Computed values

Formula & Space group & System & measured & Functional & Remark & Result \\
\hline
ZnTe with dopant densities of 10^20.6 cm⁻³ for Cu and 10^16 cm⁻³ for Cl after growth at 1000 °C with anion share 1 & - & - & - & HSE (33% exact exchange) defect energies in mass action & - & log10 of the free hole concentration p in cm⁻³ 20.26 \\
B19 WIr & Pmma & - & - & GGA-PBE & - & formation energy -0.3 eV/atom \\
La2AuO2 & I4/mmm & (001) surface & - & r2SCAN+rVV10 & - & specific surface energy 0.9 J/m2 \\
BaAu2 & P6/mmm & (10-12) surface & - & GGA-PBE & - & electron work function 2.5 eV \\
Rh2TiTe4 & C2/m & - & - & r²SCAN & - & formation energy -0.6 eV/atom \\
WSe2, doped with 10^20.65 cm⁻³ Ta, grown at 1000 °C with anion share 0.6 & - & - & - & VASP (PBEsol with hybrid band edges) & in holes, at the solubility limit & log10 of the doping limit per cubic centimeter 20.76 \\
tetragonal Pt3PbB (platinum lead boride) & P4mm & - & - & r²SCAN & - & formation energy -0.2 eV/atom \\
cubic GaN, doped with 10^16.2 cm⁻³ Mg and 10^19 cm⁻³ In, grown at 1050 °C with anion share 1 and 10^0 bar of hydrogen, annealed at 1050 °C & - & - & - & VASP (PBEsol) & hydrogen from H2 or its compound with the anion, whichever gives it the lower chemical potential & thermal ionisation energy of the acceptor 0.127 eV \\
LaTa7W2 & P4/nmm & (001) surface & - & r²SCAN & - & electron work function 2.7 eV \\
GaP doped with carbon to 10^17 atoms/cm³ and grown at a temperature of 900 °C (anion share 0) & - & - & - & our DFT code (r2SCAN) & - & log10 of the free hole concentration p in cm⁻³ 16.98; thermal ionisation energy of the acceptor 0.0392 eV; supersaturation (μ − μ_sat) 0.120 eV \\
La4NiN & C2/m & (100) surface, no spin & - & r²SCAN & - & electron work function 2.6 eV \\
Ir2ZnB2 & I4/mmm & - & volume 11.08 Å³/atom (diffraction) & r²SCAN & - & volume 11 Å3/atom \\
O3-sodium cobalt oxide & R-3m & - & - & r2SCAN+rVV10 & - & calculated density 5.15 g cm⁻³; decomposition energy ΔEd (compound minus competing phases) -59 meV atom⁻¹; crystal binding energy relative to isolated atoms 4.59 eV/atom \\
ZnSe, doped with 10^18.8 cm⁻³ Na, grown at 1000 °C with anion share 1 and 10^−1 bar of hydrogen, annealed at 500 °C & - & - & - & HSE (33% exact exchange) defect and phase energies in mass action & - & supersaturation (μ − μ_sat) 0.493 eV \\
rhombohedral Nd3ScTi4O14 (neodymium scandium titanium oxide) & R-3m & - & - & r²SCAN & - & volume 12 Å3/atom \\
Pt2CuAl & Fm-3m & - & - & r²SCAN & - & total magnetic moment per atom 0.0 μ_B/atom \\
three-coordinate oxygen vacancy neighboring magnesium in HfO2 at a relative chemical potential Δμ(O) of −3 eV & - & - & - & VASP (HSE06 single points, Freysoldt) & - & thermal trap depth of the first electron 1.29 eV; effective correlation energy U 0.719 eV; E_bind 1.87 eV \\
GaN: GaN with 3 N removed, in charge state +2, structure 69440c & - & - & - & r²SCAN & - & energy relative to the initial configuration -0.38 eV \\
Na2HfF6 & P-1 & - & - & r²SCAN & - & formation energy -3.7 eV/atom \\
tetragonal Tl2AlSe2Br & I-4m2 & - & - & HSE06+D3 & - & volume 27 Å3/atom \\
trigonal intermetallic LaNdThAl6 & P-3m1 & hydrogen in an interstitial position & - & r²SCAN & 4f moments left out & E_bind (single H interstitial) -0.14 eV; volume occupied by a single inserted H atom 3.7 Å³; change in total cell magnetisation on addition of one hydrogen atom 0.00 μ_B \\
MoSe2 doped to 10^19.6 cm⁻³ with niobium, grown at 900 °C in 10^−3.5 bar of hydrogen with the anion chemical potential a fraction 0.3 of the way from the anion-poor to the anion-rich limit, and subsequently annealed at 425 °C & - & - & - & our DFT code (r2SCAN) & - & log10 of the free hole concentration p in cm⁻³ 19.25; supersaturation (μ − μ_sat) -0.674 eV \\
rhombohedral LiSbTeO6 & R3 & (10-10) surface & - & r2SCAN+rVV10 & - & ionisation energy I at the semilocal level 7.96 eV; electron affinity χ from a semilocal functional 5.99 eV \\
Si: silicon with 2 C and 1 H added, and 2 Si removed, in charge state +1, structure f7a988 & - & - & - & our DFT code (PBEsol) & - & energy relative to the initial configuration -2.36 eV \\